DFT results

| Compound | Symmetry | System | measured | Method | Calculated band gap [eV] |
|---|---|---|---|---|---|
| Ge1 S2 Y3 | P-3m1 | - | - | HSE06 | 0.00 |
| ScAl7N8 | P3m1 | - | - | HSE06 | 4.24 |
| α-silver gallium oxide | - | - | optical gap 2.4 eV (powder, optical onset) | HSE06 | 2.04 |
| Ruddlesden–Popper Sr4Ti3O10 | - | (001) plane strained biaxially by -0.5% | Sr4Ti3O10 (I4/mmm): band gap 3.39 eV (film, 49.3 nm, in the basal plane, ellipsometry and reflectivity) | r2SCAN+D3(BJ) | 2.29 |
| Au1 Hf1 Nb1 Ti1 | P4mm | - | - | HSEsol | 0.00 |
| CdZnSe2 | P63mc | on the lattice of HgZnSe2 | unstrained CdZnSe2 (alloy, F-43m): band gap 2.1 eV (experimental value quoted from Adachi's 2009 compilation) | HSE06 | 1.67 |
| tetragonal silver thiogallate | - | (110) plane strained biaxially by +1.5% | unstrained AgGaS2 (I-42d): band gap 2.56 eV | HSE06 | 2.17 |
| aluminium niobate (AlNbO4) | F-43m | - | - | r²SCAN | 5.45 |